DFT results

Within PET-MAD-S 1.6 (machine-learned potential), ZrNbN2 in P4/mmm (-0.75% uniaxial strain along [100]) is found to have a V/N of 11.5 Å³ per atom.
zinc-blende GaSb in F-43m was studied in GGA-PBE, where its V/N equals 29.9 Å³ per atom.
Pb2SnS2Se in Imm2 (+1% uniaxial strain along [100]) was studied in PET-MAD-S 1.6 (machine-learned potential), where its V/N equals 27.1 Å³ per atom.
Measurements on Pd (Fm-3m) find a volume of 14.71 Å³/atom (diffraction). Within r²SCAN, dhcp palladium is found to have a V/N of 15.0 Å³ per atom.
When CuI (F-43m) is measured, the volume is 27.74 Å³/atom (diffraction). beta-cuprous iodide in P-3m1 was studied in PBE+D2, where its V/N equals 25.6 Å³ per atom.
Within MACE-MPA-0 (machine-learned potential), orthorhombic scandium lead zirconium oxide Sc$_{2}$PbZrO$_{6}$ in Pmn2$_{1}$ ([100] axis strained uniaxially by +1.5%) is found to have a V/N of 13.0 Å³ per atom.
orthorhombic WNbCO in Pmma was studied in GGA-PBEsol, where its V/N equals 10.9 Å³ per atom.
Experiment gives Sn (I4/mmm) a volume of 29.51 Å³/atom (diffraction). bct elemental tin in I4/mmm was studied in GFN1-xTB (tight binding), where its V/N equals 19.8 Å³ per atom.